First-principles data

rhombohedral Sn$_4$As$_3$ (space group No. 166) / revPBE+D3 / length of lattice vector a 4.066 Å / c lattice constant 35.620 Å; vs expt.: a = 4.087, c = 36.045 Å (X-ray diffraction)
orthorhombic HgCl$_2$ (space group No. 62) / vdW-DF3-opt2 / length of lattice vector a 12.587 Å / b 5.974 Å / c lattice constant 4.283 Å; vs expt.: a = 12.776, b = 5.986, c = 4.333 Å (on the paper's own axes)
cubic AlN (space group No. 216) / vdW-DF-cx / length of lattice vector a 4.388 Å; vs expt.: a = 4.38 Å (zincblende, metastable polytype)
kosmochlor (NaCrSi$_2$O$_6$) / RPBE / length of lattice vector a 9.820 Å / b 8.898 Å / c lattice constant 5.387 Å / lattice angle β 107.79 deg; vs expt.: a = 9.579, b = 8.722, c = 5.267 Å (single crystal, 297 K, single-crystal X-ray diffraction, on the paper's own axes)
rocksalt SmS, explicit 4f valence electrons / BLYP / length of lattice vector a 5.954 Å; vs expt.: a = 5.97 Å (rocksalt, semiconducting phase)
orthorhombic CuSe$_3$Br (space group No. 53) / MS2 / length of lattice vector a 14.308 Å / b 4.857 Å / c lattice constant 7.516 Å; vs expt.: a = 14.363, b = 4.488, c = 7.696 Å (diffraction, on the paper's own axes)
galena (PbS) / LAK / length of lattice vector a 6.105 Å; vs expt.: a = 5.93 Å (single crystal, 300 K)
Bi4Ge3O12 (space group I-43d) / r2SCAN+D4 / length of lattice vector a 10.491 Å; vs expt.: a = 10.527 Å (eulytite type)
K2WO4 (space group C2/m) / r2SCAN+D4 / length of lattice vector a 12.334 Å / b 6.055 Å / c lattice constant 7.494 Å / lattice angle β 115.59 deg; vs expt.: a = 12.39, b = 6.105, c = 7.56 Å (crystal structure determination, on the paper's own axes)
tetragonal TlCuSe$_2$ (space group No. 122) / vdW-DF3-opt2 / length of lattice vector a 5.908 Å / c lattice constant 11.906 Å; vs expt.: a = 5.844, c = 11.65 Å (chalcopyrite, 298 K, low-temperature form)
anatase TiO$_2$ / DFT-LDA / length of lattice vector a 3.740 Å / c lattice constant 9.455 Å; vs expt.: a = 3.785, c = 9.513 Å (anatase, powder, diffraction database)
alamosite (PbSiO$_3$) / RPBE / length of lattice vector a 11.687 Å / b 7.320 Å / c lattice constant 13.483 Å / lattice angle β 119.70 deg; vs expt.: a = 11.195, b = 7.037 Å (single crystal, single-crystal X-ray diffraction, on the paper's own axes)
hcp Tb / AM05 / length of lattice vector a 3.568 Å / c lattice constant 5.590 Å; vs expt.: a = 3.604, c = 5.698 Å (hexagonal)
orthorhombic CsDyCdSe$_3$ (space group No. 63) / vdW-DF-cx / length of lattice vector a 4.219 Å / b 15.784 Å / c lattice constant 10.979 Å; vs expt.: a = 4.242, b = 15.827, c = 11.083 Å (153 K, diffraction, on the paper's own axes)
hexagonal EuAuSb (space group No. 194) / PBE+D3 / length of lattice vector a 4.702 Å / c lattice constant 7.978 Å; vs expt.: a = 4.669, c = 8.486 Å
monoclinic AuTeI (space group No. 14) / revPBE (remark: it relaxed far from the starting structure) / length of lattice vector a 10.249 Å / b 8.000 Å / c lattice constant 7.503 Å / lattice angle β 91.82 deg; vs expt.: a = 7.313, b = 7.624, c = 7.255 Å (crystal structure determination, on the paper's own axes)